Q: What does r2SCAN+rVV10 give for antifluorite K2Se?
A: The average volume per atom is 37 Å3/atom.
Measurements on it find a volume of 37.69 Å³/atom (diffraction).

Q: What does DFT-r2SCAN give for Y2Co3Ru (space group R-3m)?
A: The single-crystal elastic constant C11 is 170 GPa, the single-crystal elastic constant C12 is 103 GPa, the single-crystal elastic constant C13 is 100 GPa, the single-crystal elastic constant C33 is 201 GPa, the single-crystal elastic constant C44 is 15.2 GPa and the single-crystal elastic constant C14 is 23.3 GPa.

Q: What does DFT-r2SCAN give for NaBiHgF6 (space group P3)?
A: The fluorine 2p occupation number per atom is 5.7 and the occupied F 2p band centre relative to the VBM is -2.52 eV.

Q: What does r2SCAN+rVV10 give for C12H9NO3S2 (space group P-1)?
A: The ΔE_hull is 326 meV atom⁻¹, the E_coh per atom is 5.02 eV per atom and the mass density is 1.68 g/cc.

Task: estimate the DFT-HSE06 result for MoF5 (space group C2/m).
Answer: computed E_gap 2.4 eV

Q: What does DFT-r2SCAN give for Zr12Co5Bi (space group Immm)?
A: The DOS at EF with SOC is 0.74 per eV per atom.

Q: What does r2SCAN+rVV10 give for La3ScTe4 (space group Cmmm)?
A: The ρλ product along the least favorable axis is 16.3 ×10⁻¹⁶ Ω m².

Task: estimate the r2SCAN+rVV10 result for BaSr2Al2As4 (space group C2/m).
Answer: mh* (9° from c) 0.30 m_e, effective mass of holes in the b direction 0.54 m_e and valence-band hole effective mass at an angle of 9° to the reciprocal axis a* 1.2 m_e